Computed values

Calculations on W in Im-3m with r²SCAN+rVV10 yield a total magnetic moment per atom of 0.00 Bohr magnetons per atom.
With HSE06, as a correction to r²SCAN+rVV10, we obtain for the (10-12) surface of CaCrTeO6 in P-31c an ionization energy (HSE06) of 7.83 eV and an electron affinity χ of the lowest-energy surface calculated with HSE06 of 5.05 eV.
Calculations on Te5O4F22 in I41/a with r²SCAN+rVV10 yield a bulk modulus K of 16 GPa.
Calculations on a P_i center in SiSeS in P21/c with the study of a defect (r²SCAN+rVV10, against HSE06's band edges) yield a ΔEf of the defect at midgap under optimal growth conditions for its formation of 1.85 eV and an interstitial E_f at EF = Eg/2 (elemental chemical potential) of 1.85 eV.
With DFT-r2SCAN, we obtain for a V_Bi (q = 0) center in Bi2SrTe4 in Pnma a total magnetic moment difference (cell with one vacancy minus perfect cell) of 0.00 μ_B.
With DFT-r2SCAN, we obtain for Ti3Hf2Si4 (1 0 0) in P21/c a ΔE_H* (r2SCAN) of -0.91 eV.
Calculations on 2H-WSe2 with r²SCAN+rVV10 yield a mean atomic volume of 20.7 Å3/atom. As measured, WSe2 (P63/mmc) has a volume of 20.15 Å³/atom (diffraction).
Calculations on A15 V3Si with DFT-r2SCAN yield a minimum swap energy ΔE_swap over pairs of unlike atoms of 1.49 eV.
With r²SCAN+rVV10, we obtain for a V_Se (q = 0) center in HgYCsSe3 in Cmcm (Se-rich) an E_form of 1.82 eV.
Calculations on Fe15MnP64 in C2 with DFT-r2SCAN yield a rigidity modulus of 130 GPa and a Young modulus of 300 GPa.
With DFT-r2SCAN, we obtain for Ti2CN in R-3m an average surface energy of the equilibrium crystal shape of 1.57 J m-2, an area fraction of the dominant facet family in the Wulff shape of 100 %, a flatness of the Wulff construction of 1, an elongation ratio of the Wulff shape of 1, a sphericity Ψ of the equilibrium particle shape of 0.81 and a formation energy of a 5 nm nanoparticle of -1.356 eV atom⁻¹.
Calculations on an Al_i center in In4ZnP4S in R3m with a hydrogen-like model (on r²SCAN's band mass) (remark: a hydrogen-like estimate) yield a HSE06 donor ionization energy of 0.01 eV.